First-principles data

| formula | symmetry | system | theory | cell volume per atom [Å³ per atom] | observed |
|---|---|---|---|---|---|
| Pb3SeTe2 | P-3m1, no. 164 | - | AM05 | 32.4 | - |
| ordered Cd0.6Zn0.4Se | R3m, no. 160 | - | DFT (PBEsol) | 25.8 | - |
| Ta2NbN3 | P-62m, no. 189 | (0001) in-plane biaxial strain of -1.5% | PET-MAD-S 1.6 (machine-learned potential) | 10.5 | - |
| ordered Mg0.5Zn0.5Te | R-3m, no. 166 | - | DFT (PBEsol) | 24.3 | - |
| RuPtIr4Si6 | I-42m, no. 121 | - | DFT-LDA | 15.4 | - |
| Ce (cerium) | Fm-3m, no. 225 | initially FCC | DFT-LDA | 22.9 | Ce (P63/mmc): volume 34.38 Å³/atom (diffraction) |
| ordered Ge0.25Si0.75 | R3, no. 146 | - | PET-OMat-S (machine-learned potential) | 21.1 | - |
| K2TiMoO6 | P4/mmm, no. 123 | - | r2SCAN meta-GGA | 12.1 | - |